Calculated properties

[PBEsol] Nb-W-Mo compound Nb4WMo5 (P4/mmm): V/N = 16.2 Å³ per atom
[PET-OMAD-S (machine-learned potential)] Cu8Te3SeS4 (P1): V/N = 19.2 Å³ per atom
[PET-MAD-S 1.6 (machine-learned potential)] Cs2GeF2Br3Cl (Fmm2): V/N = 31.4 Å³ per atom
[r2SCAN] Rb4CuAu3O8 (rubidium copper gold oxide) (Cm): V/N = 21.2 Å³ per atom
[PET-OMat-S (machine-learned potential)] Sc2SeS (R3m): V/N = 19.2 Å³ per atom
[r2SCAN] Ti3CuZn2CdSi2 (Amm2): V/N = 15.1 Å³ per atom
[rev-vdW-DF2] Te2O3Cl2 (P-1): V/N = 19.7 Å³ per atom
[HSE06] Mo-W-Ru-Cu compound Mo3WRu10Cu2 (Imm2): V/N = 13.6 Å³ per atom
[PBEsol] Zr2VCo3 (R-3m): V/N = 13.8 Å³ per atom
[PET-OMat-S (machine-learned potential)] Fe5Co3B8 (Cm): V/N = 7.9 Å³ per atom
[r2SCAN] Rh-Pt compound RhPt (R-3m): V/N = 14.5 Å³ per atom
[MACE-MPA-0+D3(BJ) (machine-learned potential)] Ga4Se3S (C2/m): V/N = 24.1 Å³ per atom
[PET-OMat-S (machine-learned potential)] Pt-Cu-Al compound PtCuAl4 (C2/m): V/N = 16.9 Å³ per atom
[r2SCAN] BaCa3Sr2Fe2O12 (P-4): V/N = 13.5 Å³ per atom
[r2SCAN+rVV10] LaMoO4 (I41/amd): V/N = 16.1 Å³ per atom
[PBEsol] Nb-V-Mo-Cr compound Nb4VMo3Cr16 (P-43m): V/N = 13.0 Å³ per atom
[r2SCAN] Pb2CdS2Se (P1): V/N = 26.9 Å³ per atom
[r2SCAN] Ti-Ru-Al compound TiRu5Al4 (P4/mmm): V/N = 13.5 Å³ per atom
[r2SCAN+D3(BJ)] In2Te5 (C2/m): V/N = 34.8 Å³ per atom; vs observed: In2Te5 (C2/c): volume = 35.19 Å³/atom (diffraction)
[MACE-MPA-0 (machine-learned potential)] Pd3Pb (R-3m): V/N = 17.5 Å³ per atom; vs observed: Pd3Pb (Pm-3m): volume = 16.16 Å³/atom (diffraction)
[PBEsol] YAlO3 (yttrium aluminum oxide) (Pmc21): V/N = 10.8 Å³ per atom; vs observed: YAlO3 (P63/mmc): volume = 12.34 Å³/atom (diffraction)
[r2SCAN] BaSr3Pt4Te4 (barium strontium platinum telluride) (C2/m): V/N = 27.2 Å³ per atom
[r2SCAN] La2PdPtGe2N2 (P-4m2): V/N = 17.6 Å³ per atom
[EAM (force field)] Fe-Pt-Ni compound FePt4Ni7 (P-1): V/N = 11.9 Å³ per atom